Simulation summary

Task: estimate the HSE06 hybrid DFT result for the (10-10) surface of Pd2Cu7 in P-31m (7.8 Å film) (remark: doubtful).
Answer: work function 4.2 eV

Q: What does HSE06 hybrid DFT give for RuIrCo4 in Amm2?
A: The net magnetization is 1.5 μ_B/atom.

Task: estimate the mBEEF result for Ti$_2$PBi in P6$_3$/mmc, no. 194.
Answer: average DOS within approximately ±0.4 eV of the Fermi level 0.506 states/eV per atom

Task: estimate the DFT (PBEsol) result for C substituting for B (4-fold site) in KB3H8 in P21/m (1 in 12).
Answer: energy of substitution 1.5 eV

Q: What does r2SCAN meta-GGA give for a neutral Sb-on-Al antisite in InAlBSb3 in Imm2 (30-atom cell)?
A: The average DOS within approximately ±0.4 eV of the Fermi level is 0.224 states/eV per atom.

Q: What does HISS+SOC give for a 2D form of CuSe$_2$Cl in P2$_1$/c, no. 14 (1L nanosheet)?
A: The computed band gap is 2.2 eV.
As measured, bulk CuSe2Cl (P21/c) has a band gap of 1.45 eV.

Task: estimate the r2SCAN meta-GGA result for HgCd$_5$O$_6$ in C2/m, no. 12 (remark: doubtful).
Answer: average DOS within approximately ±0.4 eV of the Fermi level 0.244 states/eV per atom

Task: estimate the DFT (PBEsol) result for a (0001)-oriented surface of Sr$_3$As$_2$ in P$\bar{3}$m1, no. 164 (13.5 Å thin film).
Answer: electron affinity χ 2.0 eV

Task: estimate the HSE12 result for a (100)-oriented surface of high-temperature BaGeO$_3$ (9.1 Å thin film).
Answer: computed band gap 5.7 eV

Task: estimate the r2SCAN meta-GGA result for a (101)-oriented surface of WGe$_2$ in I4/mmm, no. 139 (12.3 Å thin film).
Answer: work function 4.9 eV

Task: estimate the DFT (PBEsol) result for a (110)-oriented surface of InPdPtY in F$\bar{4}$3m, no. 216 (4.7 Å thin film).
Answer: computed band gap 0.0 eV

Q: What does HSE06 hybrid DFT give for a (010)-oriented surface of Bi$_2$PdCs$_2$ in Cmcm, no. 63 (15.1 Å thin film)?
A: The computed band gap is 1.0 eV.

Q: What does r2SCAN meta-GGA give for a neutral As-on-In antisite (site 6 of 6) in In6NAs5 in P3m1 (36-atom cell)?
A: The mean radial displacement of the defect's first coordination shell (positive outward) is -0.037 Å and the maximum atomic displacement in the host lattice is 0.062 Å.

Q: What does HSE06 hybrid DFT give for a neutral missing In atom (v$_{\mathrm{In}}$) (next to 4 Pt) in In$_3$PtBa in P4/nmm, no. 129 (30-atom simulation cell, with respect to the elemental phases) (remark: doubtful: it includes the strain energy of another functional's geometry)?
A: The formation energy E$_f$ is 2.2 eV.

Q: What does HLE16 give for a (11$\bar{2}$0)-oriented surface of CuBa$_2$LiP$_2$ in P$\bar{6}$m2, no. 187 (8.6 Å thin film)?
A: The electron affinity χ is 1.9 eV.

Task: estimate the vdW-DF-cx result for a neutral Bi-on-Te antisite (Bi$_{\mathrm{Te}}$) (6-fold site) in BiTeO$_4$ in Cc, no. 9 (24-atom simulation cell, with respect to the elemental phases) (remark: doubtful: it includes the strain energy of another functional's geometry).
Answer: formation energy E$_f$ 2.3 eV

Q: What does r2SCAN meta-GGA give for a Ti dopant on a Eu site (Ti$_{\mathrm{Eu}}$) in orthorhombic EuF$_3$ (25% Ti doping) (remark: doubtful: the cell isn't fully relaxed)?
A: The cell spin magnetic moment is 19 Bohr magnetons and the maximum local spin moment is 6.308 Bohr magnetons.

Q: What does MS0 give for Zn substituting for Mg in SrCa3Mg in Pm-3m (1 in 6)?
A: The average DOS within approximately ±0.4 eV of the Fermi level is 0.963 states/eV per atom.

Q: What does r2SCAN+rVV10 give for a neutral missing Pt atom (Va$_{\mathrm{Pt}}$) (site 5 of 5) in NiPt$_{14}$V in P4/mmm, no. 123 (32-atom simulation cell, with respect to the elemental phases) (remark: doubtful: it includes the strain energy of another functional's geometry)?
A: The formation energy E$_f$ is 1.4 eV.

Task: estimate the r2SCAN meta-GGA result for a (10$\bar{1}$1)-oriented surface of Y$_4$SeS$_2$ in R$\bar{3}$m, no. 166 (16.6 Å thin film).
Answer: E$_{surf}$ 1.1 J m-2

Task: estimate the HSE12 result for Ga$_2$Mg$_4$N in I4$_1$/amd, no. 141.
Answer: computed band gap 0.0 eV

Q: What does r2SCAN+SOC give for Mo4MgAl19 in P1 (middle pair)?
A: The average DOS within approximately ±0.4 eV of the Fermi level is 0.212 states/eV per atom.

Q: What does MACE-MPA-0 (machine-learned potential) give for SnCoRuMn in F$\bar{4}$3m, no. 216?
A: The lowest zone-center optical phonon frequency (negative if imaginary) is 183.9 1/cm.

Q: What does PET-OMat-S+D3(BJ) (machine-learned potential) give for ZrBrCl in P2$_1$/m, no. 11?
A: The V/N is 23 Å³ per atom.

Task: estimate the mBEEF result for a Ge dopant on a Sb site (Ge$_{\mathrm{Sb}}$) in ScSbO$_4$ in I4$_1$md, no. 109 (1 out of 4) (remark: doubtful: it includes the strain energy of another functional's geometry).
Answer: energy of substitution 1.8 eV

Q: What does DFT (PBEsol) give for a (110)-oriented surface of MoW$_3$N$_4$ in Pmn2$_1$, no. 31 (8.1 Å thin film)?
A: The work function is 3.9 eV.

Task: estimate the r2SCAN meta-GGA result for a Fe dopant on a Co site (Fe$_{\mathrm{Co}}$) (site 2 of 2) in Al$_2$PtCo$_2$IrTi$_2$ in P$\bar{4}$m2, no. 115 (25% Fe doping).
Answer: average DOS within approximately ±0.4 eV of the Fermi level 0.321 states/eV per atom, spin polarization around the Fermi energy 82.97 %, cell spin magnetic moment 5 Bohr magnetons and maximum local spin moment 1.472 Bohr magnetons

Task: estimate the mBJ result for Ga$_2$Ag$_2$SSe$_3$ in C2, no. 5.
Answer: median optical transition energy E$_{med}$ 5.952 eV

Task: estimate the r2SCAN-L result for a neutral Ga interstitial in Hf2In4Ga in P4/mbm (28-atom cell).
Answer: average DOS within approximately ±0.4 eV of the Fermi level 0.411 states/eV per atom

Q: What does HSEsol give for the (0001) surface of Co3PtNi3 in P63/m (8.2 Å film) (remark: doubtful: it includes the strain energy of another functional's geometry)?
A: The E$_{surf}$ is 1.6 J m-2.

Q: What does DFT-LDA give for a 2D form of SnTeS$_4$ in Pmn2$_1$, no. 31 (4 monolayers) (remark: doubtful)?
A: The electron affinity χ is 5.3 eV.

Task: estimate the r2SCAN meta-GGA result for AlGa$_4$AsSb$_4$ in Imm2, no. 44.
Answer: cell length a 4.284 Å, cell parameter along the b axis 4.285 Å and length of lattice vector c 30.19 Å